DFT results

DFT-PBEsol run on FeTaSe4, 2D form, uniaxial strain εxx = +2.4%, x ∥ shortest lattice vector finished: work function = 4.86 eV
DFT-PBE run on HfTi3O8 (Cm), biaxial ε∥ = -1.5%, (100) plane finished: strain-induced change in total energy = 4.987 meV/atom, mean biaxial stress (tension positive) = -3.975 GPa
DFT-PBE run on Hf4SnGeSi2O16 (P-4m2), biaxial ε∥ = -0.75%, (001) plane (remark: doubtful) finished: directionally averaged hole effective mass (harmonic mean) = 2.801 m₀
PET-MAD-S 1.6 (machine-learned potential) run on InGaSbBi (R3m), +3% biaxial strain in the (10-10) plane finished: V/N = 35.0 Å3/atom
AM05 run on Al4PAs3 (Cm), lattice parameters set to Ga4PAs3 values finished: directionally averaged hole effective mass (harmonic mean) = 0.245 m₀
PET-MAD-S 1.6 (machine-learned potential) run on SiC (P-6m2) finished: V/N = 8.7 Å3/atom; vs observed: SiC (R3m): volume = 10.33 Å³/atom (diffraction)
MACE-MPA-0 (machine-learned potential) run on Ca3Zn2O5 (R-3m) finished: V/N = 12.4 Å3/atom
PBE+D3(BJ) run on MoSeTe (P6_3mc), biaxial ε∥ = +0.8%, (0001) plane finished: frequency of the lowest Γ-point optical mode (negative values denote imaginary frequencies) = 30.72 cm-1